Simulation summary

- NaNbO2 [P-6m2]: HSE06 calculated least direct gap 2.41 eV
- Pb6Sn [R-3m]: r²SCAN+rVV10 density 10.77 g/cm³, energy above competing phases 26 meV/atom, cohesive energy 3.13 eV/atom, states at Fermi level 0.46 per eV per atom
- GeS [Cmc21]: r²SCAN+rVV10 calculated Kane energy of the transition across the least direct gap 1.93 eV
- V2MoO8 [Pmmn]: HSE06 calculated least direct gap 2.66 eV
- BaAg2Bi2 [I4/mmm]: r2SCAN net moment 0.00 μB/atom
- Li3FeN2 [Ibam]: r2SCAN density-of-states mass of the electrons 7.42 mₑ, electron mass in the lightest direction 2.56 mₑ, electron mass in the heaviest direction 17.06 mₑ, electrons' distance to the next band at their edge 0.19 eV, density-of-states mass of the holes 8.75 mₑ, hole mass in the lightest direction 3.08 mₑ
- ZrRu2Zn [Fm-3m]: r2SCAN least plasma energy over polarisations 4.70 eV, share of sunlight that a flat surface absorbs 38 %, plasmonic quality −ε1/ε2 at 633 nm 0.00, reflectance at 633 nm 44 %, share of daylight that a film 10 nm thick passes 30 %
- TlSn2Te3 [P-3m1]: r²SCAN+rVV10 volume 32.1 Å³/atom
- HgWO4 [C2/c]: r²SCAN+D4 (remark: without LO-TO splitting) top optical phonon 939 cm-1; vs experiment: highest zone-centre phonon = 924 cm⁻¹ (powder, Raman scattering at ambient pressure)
- LiBaSn3 [I4mm]: r2SCAN phonon-limited resistivity at 300 K along the best direction 25.21 μΩ cm, ratio of the highest to the lowest resistivity by direction 13.38, phonon-limited resistivity at 77 K by Ziman's formula in r2SCAN 8.40 μΩ cm, rise of the phonon-limited resistivity with temperature at 300 K in r2SCAN 0.34 % per K, Drude lifetime of the electrons at 300 K in r2SCAN 6.3 fs, plasma energy in r2SCAN 4.60 eV
- HfSeS [P3m1], temperature: 600, doping: 21: r2SCAN conductivity mass with 10²¹ electrons per cm³ at 600 K 0.67 mₑ, complexity factor with 10²¹ electrons per cm³ at 600 K 7.6, peak power factor with electrons at 600 K for 10 fs along the best axis 113.0 μW/(cm K²), conductivity mass with 10²¹ holes per cm³ at 600 K 0.80 mₑ, complexity factor with 10²¹ holes per cm³ at 600 K 2.2, peak power factor with holes at 600 K for 10 fs along the best axis 24.6 μW/(cm K²)
- NaDyTi2O6 [P21/m]: a symmetry test for piezoelectricity size of the longitudinal piezoelectric coefficient d along c 0.0 pC/N, largest coupling of a longitudinal thickness vibration 0.0 %, largest longitudinal piezoelectric strain coefficient 0.0 pC/N, largest longitudinal piezoelectric stress coefficient 0.00 C/m², largest transverse coefficient e31,f of a clamped film 0.00 C/m², largest longitudinal piezoelectric voltage coefficient 0 mV m/N